First-principles data

At the DFT-r2SCAN level, Zn3Ta4O13 (space group P-1) shows a magnetization M of 0.0 μ_B/atom.
According to DFT-r2SCAN, Ba2Lu2Se5 (space group Cmc2_1) has a ΔH_f of -2.2 eV/atom.
At the r2SCAN+rVV10 level, CsScTe2 (space group P6_3/mmc) shows a shear modulus μ of 20 GPa and an elastic modulus of 49 GPa.
As measured, Dy2O3 (Mn2O3 type, Ia-3) has a bulk modulus of 149.51 GPa (polycrystal, 298 K, isothermal, resonance). At the DFT-r2SCAN level, dysprosium(III) oxide (Dy2O3) (space group P4_2/nmc) shows a bulk elastic modulus of 153 GPa.
According to DFT-r2SCAN, Y2O (space group P-3m1) (spin-restricted) has a ΔH_f of -2.1 eV/atom.
As measured, CaIrO3 (Cmcm) has a volume of 11.34 Å³/atom (diffraction). At the DFT-r2SCAN level, perovskite calcium iridate shows an atomic volume of 12 Å³/atom.
At the DFT-r2SCAN level, a dilute O impurity in Y6Hf5N9 (space group R3m) shows a solution energy of O on the N site of -6.39 eV, a solution energy of O on the N site at saturation of 0.22 eV and a volume change per O atom substituting for N of -1.3 Å³.
According to r2SCAN+U, Mn2Si2O5(TeO3) (space group Cm) has a bulk elastic modulus of 49 GPa.
According to DFT-r2SCAN, AgAu2Sc2InO6 (1 0 1) (space group C2/m) has an E_surf of 0.8 J/m^2.
At the r2SCAN+rVV10 level, MgPt3TlSb (space group P6_3/mmc) shows a shear modulus μ of 50 GPa and an elastic modulus of 134 GPa.
According to r2SCAN+rVV10, Se8S (space group C2) has a bulk elastic modulus of 20 GPa.
According to a hybrid's calculation of manganese's light (HSE06 ΔSCF on r2SCAN+U's structure, scaled to measurement), MgZrCl6 (space group P-31c) has an E_em(Mn²⁺) of 1.89 eV.